Calculated properties

B20 manganese monosilicide, ε_[111] = +1.6%, uniaxial | PBEsol | net magnetization: 0.47 μB per atom; vs observed: unstrained MnSi (cubic B20, P213): saturation moment per atom 0.2 μB (single crystal, SQUID magnetometry)
rhombohedral FeMnSSe [R3m], (10-10)-plane biaxial strain: +2.4%, cell clamped out of plane | PBEsol | average electron speed at the Fermi level: 2.902 10⁵ m/s | maximum local spin moment: 3.436 μB | ΔE vs. the undeformed cell: 13.63 meV per atom | average in-plane normal stress (+ tensile, − compressive): 5.912 GPa